r2SCAN+U run on Na3Fe6O10 (space group Pna21) finished: ΔEf = -1.68 eV per atom
r²SCAN run on LaTiNbO6 (space group Cm) finished: ΔEf = -3.37 eV per atom
r2SCAN+U run on LiVF3 (space group Cmc21) finished: ΔEf = -3.05 eV per atom
PBE run on ZrOS (space group P63mc) finished: ΔEf = -2.34 eV per atom
r2SCAN+D4 run on AlSeCl7 (space group R3m) finished: ΔEf = -1.07 eV per atom
r²SCAN run on Sr2Sb3 (space group I4/mmm) finished: ΔEf = -0.85 eV per atom
r²SCAN run on CaO2 (space group I4/mmm) finished: ΔEf = -2.08 eV per atom; vs expt.: formation enthalpy -652.7 kJ/mol (C11, 298.15 K)
r2SCAN+U run on Ti2O2F (space group C2/c) finished: ΔEf = -3.02 eV per atom
r²SCAN run on Mg2BN2Cl (space group C2/m) finished: ΔEf = -1.31 eV per atom
r2SCAN+U run on UV2O6 (space group P-1) finished: ΔEf = -2.95 eV per atom
r²SCAN run on VCr4GaSi2 (space group I4/mcm) finished: ΔEf = -0.21 eV per atom
r²SCAN run on Hg2OF2 (space group C2/m) finished: ΔEf = -1.13 eV per atom
r²SCAN run on Ti2BeAl4Si (space group P4/mmm) finished: ΔEf = -0.32 eV per atom
r²SCAN run on Sr2TiRuO6 (space group P4/mbm) finished: ΔEf = -2.76 eV per atom
r2SCAN+rVV10 run on LaSbAs (space group C2/m) finished: ΔEf = -1.18 eV per atom
r²SCAN run on NiMnS2 (space group P3m1) finished: ΔEf = -0.68 eV per atom
r²SCAN run on Sc2CrBe3 (space group R-3m), no spin finished: ΔEf = 0.07 eV per atom
r2SCAN+rVV10 run on TlCuFe2S4 (space group Fmm2) finished: ΔEf = -0.44 eV per atom
r2SCAN+rVV10 run on LiSi2BO6 (space group C2/c) finished: ΔEf = -2.87 eV per atom
PBEsol run on SrRh3Ga2 (space group P6/mmm) finished: ΔEf = -0.63 eV per atom
r2SCAN+rVV10 run on Mn3Br8 (space group C2/m) finished: ΔEf = -0.99 eV per atom
r2SCAN+rVV10 run on Cs2RbAg3Bi2 (space group R-3m) finished: ΔEf = -0.30 eV per atom
r²SCAN run on Zr5Sn3Ge (space group P63/mcm) finished: ΔEf = -0.78 eV per atom
r²SCAN run on YPtAs-type BaPtAs finished: ΔEf = -1.13 eV per atom
r²SCAN run on SbTeI (space group C2/m) finished: ΔEf = -0.27 eV per atom; vs expt.: formation enthalpy -55.9 kJ/mol (at 298 K, by electromotive force measurements)
r²SCAN run on NaMgZr2F11 (space group Cm) finished: ΔEf = -3.89 eV per atom
r²SCAN run on PrBeAl2 (space group Cmcm) finished: ΔEf = -0.29 eV per atom
r2SCAN+U run on CsNiPO4 (space group Pna21) finished: ΔEf = -2.17 eV per atom
PBE run on GdAu2Si2 (space group I4/mmm) finished: ΔEf = -0.59 eV per atom
PBE run on Mg5Ag9Ga6 (space group I-4) finished: ΔEf = -0.13 eV per atom
HSE06 run on Cu2ZnB2S5 (space group Cm) finished: ΔEf = -0.49 eV per atom
rev-vdW-DF2 run on HfSeBr2 (space group C2/m) finished: ΔEf = -1.36 eV per atom